First-principles data

When Mg3Mn2Ti5N10 (Cm) is calculated with r²SCAN, the volume is 9.6 Å³ per atom.
When ordered MgTe0.2Se0.8 (R-3m) is calculated with r²SCAN, the volume is 21.6 Å³ per atom.
When AgHf (Cmcm) is calculated with r²SCAN, the volume is 19.6 Å³ per atom.
When ZrNiTe2 (P-3m1) is calculated with r²SCAN, the volume is 21.7 Å³ per atom.
When CuCrMo2O8 (P-1) is calculated with r²SCAN+U, the volume is 15.3 Å³ per atom.
When MoW2Fe2O12 (P-1) is calculated with r²SCAN+U, the volume is 17.2 Å³ per atom.
We ran optB88-vdW on rhombohedral Sb2Te3 (R-3m) and found that its volume is 34.0 Å³ per atom. When it is measured, the volume is 31.97 Å³/atom (302 K, diffraction).
We ran r²SCAN on Au2Cu (I4/mmm) and found that its volume is 15.6 Å³ per atom.